formula; symmetry; case; method; remark; result; measured
Cu2Nb; I4/mmm, no. 139; -; HSE06; -; cell volume per atom 13.9 Å3/atom; -
L12 Ni3Mn; Pm-3m, no. 221; +2% uniaxial strain along [110]; r²SCAN; without LO-TO splitting; ω_max(Γ) 296 cm^-1; -
B5N2P2As; Cm, no. 8; -; BEEF-vdW; -; enthalpy of formation -0.19 eV atom⁻¹; -
VAlO4; F-43m, no. 216; +2% biaxial strain in the (001) plane; BLYP+U; -; cell volume per atom 22.0 Å3/atom; -
GdOH; P4/nmm, no. 129; -; LDA+U; -; "hole effective mass (harmonic mean over directions) 0.812 m₀; largest on-site spin moment 6.865 μ_B"; -
CuAu-ordered InCuS2; -; +1% biaxial strain in the (001) plane; WC; -; calculated energy band gap 0.00 eV; unstrained InCuS2 (chalcopyrite): band gap = 1.5 eV (direct, rounded value)
CdSnAsSb; I212121; -; r²SCAN; -; "lattice parameter a 6.317 Å; lattice parameter b 6.387 Å; unit-cell parameter c 12.52 Å; ρ 5.624 g/cm^3; mean NN distance 2.703 Å; mean Sb–neighbor distance (4 nearest neighbors) 2.806 Å"; -
CsRbCu4V2S8; Pm; -; r²SCAN; -; "hole effective mass (harmonic mean over directions) 1.337 m₀; ω_max(Γ) of the simulation cell 485.6 cm^-1; energy of mixing ΔE_mix (reference states: RbCu2VS4 and CsCu2VS4, both in space group Ama2) 1.200 meV/atom"; -
N3SO2F; Cc; -; HSE06+D3(BJ); -; calculated energy band gap 6.31 eV; -
CsAgF5; C2/m; -; HSE06; doubtful: it includes the strain energy of another functional's geometry; enthalpy of formation -1.44 eV atom⁻¹; -
SnCoIn2; P6_3/mmc, no. 194; -; r²SCAN; -; "DOS within ~0.2 eV of E_F 0.440 states/eV per atom; degree of spin polarisation around E_F 5.46 %; largest on-site spin moment 1.343 μ_B"; -
Zn8SeTe7; P-4m2; -; PBEsol; -; "elastic constant C13 41.08 GPa; elastic constant C33 72.41 GPa; elastic constant C44 32.89 GPa; Poisson's ratio (Voigt–Reuss–Hill average) 0.295; longitudinal sound velocity v_l (polycrystalline) 3.849 km s⁻¹; transverse elastic wave velocity in the polycrystal 2.077 km s⁻¹"; -
LiAgSrSi2; I-4m2, no. 119; on the lattice of SrAgCuSi2; HSE06; -; calculated energy band gap 0.00 eV; -
Mg2CdZn2Se5; R3m; -; PBEsol+D3(BJ); -; enthalpy of formation -0.76 eV atom⁻¹; -
ordered Sn0.125Si0.875; R3m, no. 160; -; PBEsol; -; cell volume per atom 21.6 Å3/atom; -
Y4AsP2Te; Cmmm, no. 65; on the lattice of Sc4AsP2Te; HSE06; -; calculated energy band gap 0.00 eV; -
Mg2CsCl5; C2, no. 5; -; HSE06; -; conduction-band effective mass 0.45 m₀; -
Cd3HgS3Te; R3m; -; LC-ωPBE; without LO-TO splitting; ω_max(Γ) 289 cm^-1; -
Si3GeSn2; P3m1, no. 156; -1.5% biaxial strain in the (0001) plane; PBEsol; -; cell volume per atom 24.5 Å3/atom; -
Al3Cu2PtRh2; Cmm2, no. 35; -; PET-MAD-S 1.6 (machine-learned potential); -; lowest zone-centre optic mode frequency (negative when imaginary) 66.64 cm^-1; -
Au2Pd3Ca; Cmmm, no. 65; -; r²SCAN+SOC; -; cell volume per atom 18.9 Å3/atom; -
ordered NaIn0.5Ga0.5Te2; I-42m, no. 121; -; r²SCAN; -; "ρ 4.249 g/cm^3; mean NN distance 2.767 Å; lattice parameter a 6.234 Å; unit-cell parameter c 14.90 Å; mean Na-site bond distance (CN = 4) 3.054 Å"; -
rock-salt LaO; -; +3% biaxial strain in the (001) plane, other dimensions held; PBEsol; -; "DOS within ~0.2 eV of E_F 0.537 states/eV per atom; average electron speed at the Fermi level 6.648 10⁵ m/s; free-carrier plasma energy averaged over all directions 6.402 eV; ω_p (basal plane) 6.358 eV; c-axis Drude plasma frequency 6.489 eV; ρ_0λ averaged over transport directions 8.906 10⁻¹⁶ Ω m²"; -
scheelite-type YVO4; I41/a; +1% uniaxial strain along [001]; PBEsol; without LO-TO splitting; ω_max(Γ) 832 cm^-1; unstrained YVO4 (I41/a): highest zone-centre phonon = 828 cm⁻¹ (Raman scattering)
ZrNb5N6; R32; -; PBEsol; -; calculated energy band gap 0.00 eV; -
Co2B; I4/mcm; -; SevenNet-l3i5 (machine-learned potential); -; cell volume per atom 8.7 Å3/atom; volume = 8.85 Å³/atom (diffraction)
Ru2V; Immm, no. 71; -; vdW-DF3-opt1; -; "DOS within ~0.2 eV of E_F 1.398 states/eV per atom; average electron speed at the Fermi level 3.364 10⁵ m/s"; -
Nb2Ba2O7; C2/m, no. 12; at 4 GPa; LDA; doubtful: it relaxed to a cell whose proportions differ from the given one's by over 8%; cell volume per atom 14.9 Å3/atom; -
SrO2; Cmcm, no. 63; -; HSE06; -; cell volume per atom 17.4 Å3/atom; SrO2 (I4/mmm): volume = 13.76 Å³/atom (diffraction)
glaserite-type V2LuK3O8; -; -; r²SCAN; -; "lattice parameter a 5.865 Å; unit-cell parameter c 7.487 Å; ρ 3.888 g/cm^3; mean NN distance 1.950 Å"; a = 5.855, c = 7.578 Å (293 K, diffraction)
CdZnIn4O8; R3m; -; SevenNet-l3i5 (machine-learned potential); -; cell volume per atom 13.8 Å3/atom; -
CoTiSi; P4/nmm, no. 129; at 5 GPa; r²SCAN; -; DOS within ~0.2 eV of E_F 0.728 states/eV per atom; -